Task: estimate the revPBE+D3 result for orthorhombic SnSe (Pnma).
Answer: volume per atom 25.6 Å3/atom
Experimentally, SnSe (Fm-3m) has a volume of 27.27 Å³/atom (diffraction).

Task: estimate the r²SCAN+rVV10 result for wurtzite ZnS.
Answer: formation enthalpy -0.97 eV/atom
In experiments on ZnS (F-43m), the formation enthalpy is -1.0674 eV/atom (298 K, more stable of two crystalline forms).

Task: estimate the revPBE+D3 result for trirutile ZnSb<sub>2</sub>O<sub>6</sub>.
Answer: unit cell dimension a 4.708 Å and c-axis lattice parameter 9.392 Å
In experiments on it, a = 4.664, c = 9.263 Å (diffraction).

Q: What does vdW-DF2 give for Pd?
A: The volume per atom is 17.1 Å3/atom.
Experiment gives it a volume of 14.71 Å³/atom (diffraction).

Q: What does HSE06 give for orthorhombic K<sub>3</sub>SbS<sub>4</sub> (remark: the highest of several in any direction)?
A: The zone-centre longitudinal optic mode frequency is 400 cm⁻¹.

Q: What does r²SCANh give for UB2 (P6/mmm)?
A: The volume per atom is 11.1 Å3/atom.
Measurements on it find a volume of 11.28 Å³/atom (diffraction).

Task: estimate the revTPSS result for ferberite (WFeO<sub>4</sub>) (P2/c).
Answer: Fe spin moment 3.28 Bohr magnetons
Experiment gives it an ordered moment of 4.75 μB (for Fe, at 30 K, by neutron diffraction, on a powder).

Task: estimate the r²SCAN+rVV10 result for IrBaO<sub>3</sub> (Pm-3m).
Answer: unit cell dimension a 4.012 Å
Measurements on it find a = 4.101 Å (diffraction).

Task: estimate the B3LYP result for CsCl-type TlI (Pm-3m).
Answer: theoretical min. direct gap 3.32 eV
Experimentally, TlI (Cmcm) has a band gap of 2.8 eV.

Q: What does r2SCAN give for hemimorphite (Zn<sub>4</sub>Si<sub>2</sub>O<sub>7</sub>(OH)<sub>2</sub>·H<sub>2</sub>O)?
A: The atomization energy per atom is 4.51 eV/atom.

Q: What does HSE06 give for Ag3CuS2 (I41/amd)?
A: The theoretical E<sub>g</sub> is 1.06 eV.
Measurements on Ag3CuS2 (I41/amd) find an optical gap of 1.05 eV (at room temperature, by diffuse reflectance, on a powder).

Q: What does LDA give for Cs2AgBiCl6 double perovskite (Fm-3m)?
A: The bulk elastic modulus is 38 GPa.

Q: What does r²SCAN+D3 give for A15 SnNb<sub>3</sub>?
A: The unit cell dimension a is 5.276 Å.
In experiments on it, a = 5.289 Å (Cr3Si type, 75 at.% Nb).

Q: What does LDA give for MnGeO<sub>3</sub> (Pbca) (remark: in its own antiferromagnetic order)?
A: The magnetic moment per atom is 0.00 Bohr magnetons per atom.

Task: estimate the PBE+D3 result for alpha-Bi<sub>2</sub>O<sub>5</sub>Se (Aem2).
Answer: theoretical E<sub>g</sub> 2.85 eV

Q: What does revPBE give for NaBrO₃ (P2₁3, #198)?
A: The formation enthalpy is -0.47 eV/atom.
Measurements on NaBrO3 (P213) find a formation enthalpy of -334.1 kJ/mol (298.15 K, National Bureau of Standards evaluation of thermochemical measurements).